| compound | space group | theory | highest energy above the Pourbaix hull per Ni atom at pH 0 for potentials from −0.2 to 0.2 V [eV] |
|---|---|---|---|
| NiSeS | P2_13 | derived from a Pourbaix diagram (r2SCAN, with tabulated energies of ions and oxides) | 0.93 |
| NiAsSe | P2_13 | derived from a Pourbaix diagram (r2SCAN, with tabulated energies of ions and oxides) | 0.83 |
| ullmannite-type NiSbSe | - | derived from a Pourbaix diagram (r2SCAN, with tabulated energies of ions and oxides) | 0.84 |